DFT results

Sn2LaNaO6 (Fm-3m)
functional: DFT-r2SCAN
volume per atom: 13.1 A^3/atom

TiSiO4 (I-4), +1% biaxial strain in the (110) plane
functional: DFT-PBE
strain energy: 1.009 meV atom⁻¹
mean in-plane stress (negative in compression): 0.842 GPa

LiYSi (P-62m), -1.2% biaxial strain parallel to (0001)
functional: DFT-PBEsol
volume per atom: 19.2 A^3/atom

B2NP (Amm2), at p = 3 GPa
functional: HSE06@PBE
remark: doubtful: the k-points may have missed a band edge, or a crossing of bands
calculated electronic band gap: 1.60 eV

D022 Mn3Ga (I4/mmm), +3% uniaxial strain along [100]
functional: DFT-PBEsol
volume per atom: 12.1 A^3/atom

Co4B3 (C2/c), -3% uniaxial strain along [010]
functional: DFT-PBEsol
calculated electronic band gap: 0.00 eV

β-SbO2 (C2/c), +1.6% uniaxial strain along [001]
functional: GLLB-SC
calculated electronic band gap: 3.51 eV
measured: unstrained SbO2 (Pna21): band gap 3.26 eV (powder, UV-vis absorption at room temperature)

nickel(II) oxide (R-3m)
functional: DFT (LDA)
calculated electronic band gap: 0.41 eV
measured: band gap 4.0 eV (powder, O K-edge x-ray emission and absorption)

WTa (Cmme)
functional: DFT-PBE
average DOS within approximately ±0.2 eV of the Fermi level: 0.708 states/eV per atom
average vF: 5.735 10⁵ m/s

ordered Sn0.375Ge0.625 (P3m1), ε_[11-20] = +0.75%, uniaxial
functional: MACE-MPA-0 (machine-learned potential)
volume per atom: 27.8 A^3/atom

gadolinium oxyselenide (P-3m1), ε_[0001] = +1.5%, uniaxial
functional: DFT-PBEsol
unit-cell parameter a: 3.836 Å
unit cell dimension c: 6.916 Å
ρ: 8.014 g/cm^3
average distance from each atom to its closest neighbor: 2.431 Å
d_min(O–first shell): 2.292 Å
maximum distance from O to its first-shell neighbors: 2.316 Å
measured: unstrained Gd2O2Se (P-3m1): a = 3.873, c = 6.854 Å (diffraction)

WZrN2 (P-6m2)
functional: PW91
calculated electronic band gap: 0.00 eV

Ag2NaPS4 (I-4)
functional: DFT (LDA)
ρ: 3.907 g/cm^3
average distance from each atom to its closest neighbor: 2.235 Å

V2InC (P63/mmc)
functional: PW91
average DOS within approximately ±0.2 eV of the Fermi level: 0.683 states/eV per atom

Ti2SnPb3O9 (Cm)
functional: PBE+rVV10L
remark: doubtful: it includes the strain energy of another functional's geometry
heat of formation: -2.07 eV/atom

MnS (Cmc21), -0.5% uniaxial strain along [001]
functional: DFT-PBEsol
highest spin magnetic moment among all atomic sites: 3.875 μB
strain energy: 0.097 meV atom⁻¹
uniaxial stress σ (positive in tension): -0.318 GPa
measured: unstrained MnS (α, Fm-3m): ordered moment 5 μB (for Mn, low temperature, neutron diffraction)

ScInN2 (Cm)
functional: DFT-r2SCAN
calculated min. direct gap: 1.848 eV

FeInO3 (R32), ε_[0001] = +3%, uniaxial
functional: DFT-PBE
highest spin magnetic moment among all atomic sites: 3.814 μB
strain energy: 5.107 meV atom⁻¹
uniaxial stress σ (positive in tension): 4.897 GPa

CoCuF3 (R-3c)
functional: PBE+U
magnetization M: 0.60 μ_B/atom

water (C222_1)
functional: MACE-MPA-0+D3(BJ) (machine-learned potential)
volume per atom: 8.5 A^3/atom
measured: volume 8.13 Å³/atom (diffraction)

Re2Ag (Cmmm)
functional: DFT-PBE
average DOS within approximately ±0.2 eV of the Fermi level: 0.915 states/eV per atom

marcasite FeTe2 (Pnnm)
functional: DFT-r2SCAN
bulk modulus B: 98 GPa

PdNiLi4As4 (C2/m)
functional: DFT-PBE
average DOS within approximately ±0.2 eV of the Fermi level: 0.192 states/eV per atom

Nb2ZrPb3O9 (Pm)
functional: SevenNet-l3i5 (machine-learned potential)
heat of formation: -2.08 eV/atom